Task: estimate the PBE result for hexagonal BeSiN$_{2}$ in P$\bar{6}$m2.
Answer: volume 9.7 Å^3/atom
Experiment gives BeSiN2 (Pna21) a volume of 8.36 Å³/atom (diffraction).

Q: What does PBE+U give for hexagonal K$_{3}$Co$_{2}$Nb$_{3}$O$_{12}$ in P$\bar{6}$2m?
A: The volume is 15.8 Å^3/atom.

Task: estimate the MACE-MPA-0 (machine-learned potential) result for hexagonal Pd$_{6}$GeSi$_{2}$ in P$\bar{6}$2m (+3% isotropic strain within the (0001) plane).
Answer: volume 14.9 Å^3/atom

Q: What does rigid-ion Morse (force field) give for monoclinic Zr$_{3}$GeO$_{8}$ in C2/m?
A: The volume is 11.9 Å^3/atom.
When Zr3GeO8 (I-42m) is measured, the volume is 10.91 Å³/atom (diffraction).

Task: estimate the PBE result for trigonal Pb$_{2}$GeS$_{3}$ in P$\bar{3}$m1 (-1.2% isotropic strain within the (0001) plane).
Answer: volume 24.2 Å^3/atom

Task: estimate the PET-OMat-S (machine-learned potential) result for rhombohedral Ni$_{3}$TeO$_{6}$ in R3 (remark: not the ground state).
Answer: volume 10.7 Å^3/atom
When it is measured, the volume is 10.34 Å³/atom (diffraction).

Q: What does PBE give for rock-salt CdS in Fm-3m?
A: The volume is 20.8 Å^3/atom.
As measured, CdS (F-43m) has a volume of 24.81 Å³/atom (diffraction).

Task: estimate the MACE-MPA-0 (machine-learned potential) result for rhombohedral Mg$_{2}$SnGeO$_{6}$ in R3.
Answer: volume 10.7 Å^3/atom